Computed values

## rutile hafnium(IV) oxide
DFT-PBEsol results
formation enthalpy: -3.63 eV per atom
experiment: HfO2 (monoclinic, P21/c): formation enthalpy = -1144.7 kJ/mol (298 K)

## Co9 Ta1 Ti2 (space group P4/mmm)
PW91 results
formation enthalpy: -0.23 eV per atom

## rhombohedral tetraaluminium tricarbide (space group R-3m)
PBE+D3(BJ) results
remark: doubtful: it includes the strain energy of another functional's geometry
formation enthalpy: -0.15 eV per atom
experiment: formation enthalpy = -223.4 kJ/mol (powder, 298.15 K, oxygen bomb combustion calorimetry)

## ordered In0.5Ga0.5Sb (space group P3m1)
PET-OMAD-S (machine-learned potential) results
formation enthalpy: -0.08 eV per atom

## HfZrTi6N8 (space group P2/m)
PET-MAD-S 1.6 (machine-learned potential) results
formation enthalpy: -1.95 eV per atom

## Al1 In2 P1 Sb2 (space group Cm)
DFT (LDA) results
remark: doubtful: it includes the strain energy of another functional's geometry
formation enthalpy: -0.18 eV per atom

## Ge3Si7 (space group Imm2)
DFT-PBEsol results
remark: doubtful: it includes the strain energy of another functional's geometry
formation enthalpy: 0.01 eV per atom

## TiVSiGe (space group Pmm2)
MS2 results
remark: doubtful: it includes the strain energy of another functional's geometry
formation enthalpy: -0.34 eV per atom

## Bi1 Sb1 Se3 (space group R3m), ultrathin sheet, layer number N = 1
DFT (LDA) results
formation enthalpy: -0.26 eV per atom

## Bi1 Cd1 Cl1 O2 (space group P2_1/m), ultrathin sheet, layer number N = 1
MACE-MPA-0+D3(BJ) (machine-learned potential) results
formation enthalpy: -1.24 eV per atom

## CsNiCl3 (caesium nickel chloride) (space group P6_3/mmc)
PET-OMat-S (machine-learned potential) results
formation enthalpy: -1.39 eV per atom

## W2MoC3 (space group Cm)
DFT-PBE results
remark: doubtful: it includes the strain energy of another functional's geometry
formation enthalpy: -0.21 eV per atom

## CdMg3SeTe2S (space group Pmm2)
DFT-PBEsol results
formation enthalpy: -0.90 eV per atom

## Al4 O8 Si1 (space group C2/m)
DFT-PBEsol results
formation enthalpy: -3.04 eV per atom

## ordered HgAl0.5In1.5Te4 (space group C2)
DFT-PBEsol results
formation enthalpy: -0.28 eV per atom

## ordered Al0.75Ga0.25Te0.5Se0.5, ultrathin sheet
DFT-r2SCAN results
remark: doubtful: it includes the strain energy of another functional's geometry
formation enthalpy: -0.58 eV per atom

## HfSnSi2O8 (space group P1)
DFT (LDA) results
remark: doubtful: it includes the strain energy of another functional's geometry
formation enthalpy: -2.70 eV per atom

## B2 Fe1 Ni1 (space group Amm2)
DFT-PBE results
formation enthalpy: -0.33 eV per atom

## Ge1 O6 Si2 (space group C2)
MACE-MPA-0 (machine-learned potential) results
formation enthalpy: -2.57 eV per atom

## Li9Bi2Sb (space group Immm)
DFT-PBE results
formation enthalpy: -0.56 eV per atom

## iridarsenite (iridium diarsenide) (space group P2_1/c)
DFT-PBE results
remark: doubtful: it includes the strain energy of another functional's geometry
formation enthalpy: -0.35 eV per atom

## ordered Ba2RuTa0.5Nb0.5O6 (space group I4/mmm)
DFT-PBE results
remark: doubtful: it includes the strain energy of another functional's geometry
formation enthalpy: -2.37 eV per atom

## Hf2 O8 Si1 Ti1 (space group Pm)
DFT-PBE results
remark: doubtful: it includes the strain energy of another functional's geometry
formation enthalpy: -2.98 eV per atom

## ordered Cd0.5Hg0.5Te (space group P3m1)
DFT-r2SCAN results
formation enthalpy: -0.38 eV per atom